DFT results

compound; symmetry; case; functional; calculated band gap [eV]; observed
ZrSSe; No. 10; sheet, 3 layers; HSE06+D3; 1.22; bulk ZrSSe (alloy, P-3m1): band gap 1.32 eV (optical absorption)
VPd3; -; (111) film, about 11 Å thick, with Zn for the outermost Pd; r2SCAN; 0.00; -
AgRh2Sr6; No. 162; (11-20) facet, 3.7 Å film; r2SCAN; 0.00; -
ZnMgO2; No. 129; (100) facet, 7.5 Å film; r2SCAN; 1.09; Mg0.5Zn0.5O (alloy): band gap 4.5 eV (film)